DFT results

Calculations on Cu3Au-type HfIr₃(111) surface (9.1 Å slab) with GGA-PBEsol yield a mean distance to the nearest neighbour of 2.715 Å, a distance between the film's outermost nuclei of 6.742 Å and a shortest distance between two atoms of 2.699 Å.
With MACE-MPA-0 (machine-learned potential), we obtain for Ca₄SnPbO₈ [P2/m] a bulk modulus of 112 GPa.
Calculations on InAlN₂ [Cm] with GGA-PBE yield a lattice constant a of 11.01 Å, a lattice constant b of 3.328 Å, a lattice constant c of 9.472 Å and a β of the conventional cell of 114.8 °.
With GGA-PBE, we obtain for Ga₂AlPAs₂(010) surface [Imm2] (18.0 Å slab) a mean distance to the nearest neighbour of 2.417 Å, a distance between the film's outermost nuclei of 16.47 Å and a shortest distance between two atoms of 2.359 Å.
With r2SCAN+D3(BJ)-ATM, we obtain for Zr₂Mo₂C₃Si [P6₃mc] a density of states within about 0.4 eV of the Fermi level of 0.361 states/eV per atom.
With revPBE, we obtain for an atomically thin sheet of Sn₂BiSb₃Te₈ [Cm] (number of layers: 1) an ionization energy of 4.91 eV.
Calculations on Ti₄CN(100) surface [I4̄m2] (4.2 Å slab) with GGA-PBEsol yield a surface energy of 2.05 J/m2.
Calculations on Cu(Zn) in CdZnO₂ [Pmn2₁] (sublattice concentration 1/8) with GGA-PBEsol yield a calculated gap between filled and empty levels of 0.000 eV.
Calculations on GaVGe₂(112̄0) surface [P3m1] (4.1 Å slab) with PET-OMat-S (machine-learned potential) yield a surface energy of 0.54 J/m2.
With GGA-PBE, we obtain for CoNiSi₂(100) surface [Pmn2₁] (6.3 Å slab) a work function of 4.72 eV.
With GGA-PBEsol, we obtain for neutral Va(Au) (next to 2 Al and 6 Ga) in Au₄Ga₇Al [Amm2] (simulation box of 24 atoms) a density of states within about 0.4 eV of the Fermi level of 0.337 states/eV per atom.
Calculations on Sc₂YInAl₂N₆ [P1] with HSE06 yield a calculated widest gap near the Fermi level of 3.487 eV and a calculated gap between filled and empty levels of 3.487 eV.
Calculations on the (010) surface of MgZn2O3 [Imm2] (9.8 Å film) with HSE06@PBE yield an electron affinity of 4.24 eV.
With GGA-PBEsol, we obtain for Ni₃Sn₄(001) surface [C2/m] (5.0 Å slab) a density of states within about 0.2 eV of the Fermi level of 0.716 states/eV per atom.
Calculations on rutile RhO₂(100) surface (8.9 Å slab) with SevenNet-l3i5 (machine-learned potential) yield a surface energy of 1.47 J/m2.
Calculations on Ag₂CuSn [Pmm2] with GGA-PBE yield a density of states within about 0.4 eV of the Fermi level of 0.275 states/eV per atom, a shear modulus (Hill average) of 22.34 GPa, a Young's modulus (Hill average) of 61.67 GPa and a Poisson's ratio (Hill average) of 0.380.
Calculations on KCrP₂S₇ [C2] with HSE03 (remark: doubtful: the step to a band edge, which was taken from another method's bands, may not hold here) yield a calculated widest gap near the Fermi level of 2.479 eV and a calculated gap between filled and empty levels of 2.479 eV.
Calculations on neutral Va(Sc) in LaSc₂S₄I [P4/mmm] (32-atom supercell, referenced to the pure elements) with GGA-PBE (remark: doubtful: it includes the strain energy of another functional's geometry) yield a defect formation energy of 7.20 eV.
Calculations on Ba₂LaSbO₆(010) surface [C2/m] (6.1 Å slab) with PBE+D3(BJ) yield a surface energy of 1.37 J/m2.
With HSE06, we obtain for MgGeAs₂(110) surface [I4̄2d] (8.4 Å slab) a calculated smallest direct gap of 1.554 eV.
With GGA-PBE, we obtain for the (100) surface of HfWO4 [Pmn21] (9.1 Å film) a work function of 2.86 eV.
With LAK, we obtain for Hf₂ZrSnO₈ [Immm] a hole mass (harmonic mean over directions) of 1.855 m_e.
Calculations on ThCr2Si2-type BaZn₂As₂(101) surface (11.7 Å slab) with PBE+D3(BJ) yield a calculated smallest direct gap of 0.493 eV.
With GGA-PBEsol, we obtain for CaSi2 [C2/m] a density of states within about 0.4 eV of the Fermi level of 0.294 states/eV per atom.
Calculations on HfTi2N3 [P-3m1] with SevenNet-l3i5 (machine-learned potential) (remark: without LO-TO splitting) yield a top optical phonon of 543 cm-1.
Calculations on Re₂RuPtSi₂(100) surface [Pmn2₁] (5.9 Å slab) with GGA-PBEsol yield a work function of 5.09 eV.
Calculations on a slab model of the (100) surface of FeCo₂Ni₂ (film thickness ~11 Å, plane indexed on the ordered lattice, Cu replacing the outermost Co atoms) with GGA-PBEsol yield a mean distance to the nearest neighbour of 2.428 Å, a height between the outermost atoms of 9.838 Å and a distance from a replaced site to the nearest atom of the rest of the film of 2.440 Å.
With RPBE+D3, we obtain for an atomically thin sheet of BiSbS₃ [Pnma] (number of layers: 1) a calculated band gap of 1.54 eV.
Calculations on the (10-10) surface of wurtzite CdTe [P63mc] (12.1 Å film) with PBE0@PBE yield a calculated band gap of 2.52 eV. In the lab, CdTe (P63mc) shows a band gap of 1.47 eV (film, UV-Vis absorption).
With r2SCAN+D3(BJ), we obtain for TiSn2S6 [P-3m1] a lattice constant a of 3.584 Å and a lattice constant c of 17.60 Å.
With SevenNet-l3i5 (machine-learned potential), we obtain for CoCuAl₃ [P3m1] an elastic constant C44 of 47.10 GPa.
With PET-OMAD-S (machine-learned potential), we obtain for neutral Va(C) (site 1 of 5) in Al₄HfZrC₅ [R3m] (33-atom supercell, referenced to the pure elements) a defect formation energy of 0.92 eV.